First-principles data

optB88-vdW run on AlB2-type VB2 finished: ΔHf = -0.71 eV per atom [observed: formation enthalpy = -203.76 kJ/mol (298 K)]
LAK run on 1T-TiTe2 (space group P-3m1) finished: ΔHf = -0.69 eV per atom [observed: formation enthalpy = -50.9 kcal/mol]
r²SCANh run on CeCoIn5 (space group P4/mmm) finished: ΔHf = -0.36 eV per atom
r²SCAN0 run on rubidium lead chloride RbPb2Cl5 (space group P21/c) finished: ΔHf = -1.64 eV per atom
r²SCAN+U run on manganocolumbite (MnNb2O6) finished: ΔHf = -2.86 eV per atom
vdW-DF-cx run on KAsSe2 (space group Cc) finished: ΔHf = -0.59 eV per atom
revPBE+D3 run on hafnium germanide Hf3Ge2 (space group P4/mbm) finished: ΔHf = -0.81 eV per atom
B3LYP run on hexagonal GeO2 finished: ΔHf = -1.71 eV per atom [observed: formation enthalpy = -551 kJ/mol (hexagonal, 298 K)]
r²SCAN+rVV10, corrected for spin-orbit coupling run on CsTi3Bi5 (space group P6/mmm) finished: ΔHf = -0.38 eV per atom
DFT-HSE06 run on cesium arsenide Cs3As (space group P63cm) finished: ΔHf = -0.29 eV per atom
DFT-r2SCAN run on PdTe2 (space group P-3m1) finished: ΔHf = -0.34 eV per atom [observed: formation enthalpy = -0.2617 eV/atom (298.15 K, solution calorimetry)]
AM05 run on La-Pt compound LaPt (space group Cmcm) finished: ΔHf = -1.08 eV per atom [observed: formation enthalpy = -199 kJ/mol, or -1.03 eV/atom (298 K, high temperature calorimetry)]
DFT-PBE run on Ho-Rh compound HoRh2 (space group Fd-3m) finished: ΔHf = -0.75 eV per atom
BLYP run on alpha-NbO2 (space group I41/a) finished: ΔHf = -2.70 eV per atom [observed: formation enthalpy = -796 kJ/mol (298 K, thermochemical tables)]
MS2 run on double perovskite Cs2TlAgBr6 finished: ΔHf = -1.08 eV per atom
MS2 run on KH3Se2O6 (space group Pbcn) finished: ΔHf = -1.04 eV per atom [observed: formation enthalpy = -1329.1 kJ/mol, or -1.1479 eV/atom (polycrystal, 298.15 K, solution calorimetry)]
PET-MAD (a learned potential that was trained on r²SCAN), at its own relaxed structure and not DFT's run on orthorhombic Ag2SO4 finished: ΔHf = -0.98 eV per atom [observed: formation enthalpy = -716 kJ/mol (298.15 K, evaluated thermochemical table)]
r²SCAN0 run on titanium chloride TiCl4 (space group P21/c) finished: ΔHf = -1.87 eV per atom
vdW-DF-cx run on monoclinic GaTe (space group C2/m) finished: ΔHf = -0.31 eV per atom [observed: formation enthalpy = -78.8 kJ/mol (298 K, calorimetry)]
revTPSS run on MgIn2S4 (space group Imma) finished: ΔHf = -0.88 eV per atom
PBE0 run on lead copper oxide PbCu2O2 (space group C2/c) finished: ΔHf = -0.74 eV per atom
B3LYP run on PbVO2(SeO3)F (space group Pbca) finished: ΔHf = -1.83 eV per atom
B3LYP run on monazite CePO4 finished: ΔHf = -3.26 eV per atom [observed: formation enthalpy = -1964 kJ/mol (powder, 298 K, oxide melt solution calorimetry)]
MACE-MPA-0 (a learned potential that was trained on PBE), at its own relaxed structure and not DFT's run on covellite CuS (space group P63/mmc) finished: ΔHf = -0.19 eV per atom [observed: formation enthalpy = -53.1 kJ/mol (298 K)]